DFT results

CrB-type YGe, +2.4% shear strain between [010] and [100] by r²SCAN -> lowest q = 0 optical phonon frequency ν_opt (minus sign if imaginary) 108.5 cm⁻¹
MoNi5 (P-1) by MS1 -> electronic density of states near the Fermi level (within about 0.4 eV) 1.031 states/eV per atom
InGa3N4 (Pm) by HSE06 -> calculated electronic band gap 2.19 eV [observed: In0.25Ga0.75N (alloy, wurtzite, P63mc): band gap 2.71 eV (film, spectroscopic ellipsometry)]
ZnPd2Al4 (Cmmm) by PET-OMat-S (machine-learned potential) -> enthalpy of formation -0.47 eV atom⁻¹
GeSi3C3Sn (R3m) by r²SCAN+SOC -> electronic density of states near the Fermi level (within about 0.2 eV) 0.114 states/eV per atom
Al4N2PAs (I-42m) by r²SCAN -> mean atomic volume 15.2 Å3/atom
wurtzite boron monophosphide (P6_3mc), -0.8% uniaxial strain along [0001] by LDA -> mean atomic volume 11.2 Å3/atom [observed: unstrained BP (F-43m): volume 11.77 Å³/atom (diffraction)]
MgTaN2 (I4_1/amd) by PBEsol -> mean atomic volume 10.1 Å3/atom
K2ThAu2Te4 (C2/m) by PBEsol -> enthalpy of formation -0.83 eV atom⁻¹
SrMgNI (P6_3mc) by PBEsol+D3 (remark: doubtful: it includes the strain energy of another functional's geometry) -> enthalpy of formation -1.28 eV atom⁻¹
BaAu (R-3m) by PBEsol -> bulk elastic modulus 20 GPa
Ba2SrHf2O7 (I4/mmm) by PBEsol -> bulk elastic modulus 135 GPa